Computed values

Calculations on Sr2O2F2 (C2/m, monoclinic) (start: r²SCAN) with G0W0@r2SCAN yield a lowest direct QP gap from one-shot GW starting from r2SCAN of 6.98 eV and an energy difference between the lowest direct and fundamental quasiparticle gaps (G₀W₀, r²SCAN starting point) of 0.40 eV.
With G0W0@r2SCAN, we obtain for CdCN2 (R-3m, rhombohedral) (start: r²SCAN) a lowest direct QP gap from one-shot GW starting from r2SCAN of 4.22 eV and an energy difference between the lowest direct and fundamental quasiparticle gaps (G₀W₀, r²SCAN starting point) of 0.00 eV.
Calculations on arsenolite (As4O6) (start: r²SCAN) with G0W0@r2SCAN yield a lowest direct QP gap from one-shot GW starting from r2SCAN of 6.68 eV and an energy difference between the lowest direct and fundamental quasiparticle gaps (G₀W₀, r²SCAN starting point) of 0.07 eV. When it is measured, the band gap is 4.0 eV (senarmontite type).
Calculations on BeNa2SiO4 (P2_1/c, monoclinic) (start: r²SCAN) with G0W0@r2SCAN yield a lowest direct QP gap from one-shot GW starting from r2SCAN of 8.50 eV and an energy difference between the lowest direct and fundamental quasiparticle gaps (G₀W₀, r²SCAN starting point) of 0.13 eV.
Calculations on ZrO2 (Pca2_1, orthorhombic) (start: r²SCAN) with G0W0@r2SCAN yield a lowest direct QP gap from one-shot GW starting from r2SCAN of 5.97 eV and an energy difference between the lowest direct and fundamental quasiparticle gaps (G₀W₀, r²SCAN starting point) of 0.15 eV. In experiments on ZrO2 (monoclinic, P21/c), the smallest direct gap is 5.3 eV (electron energy loss spectroscopy).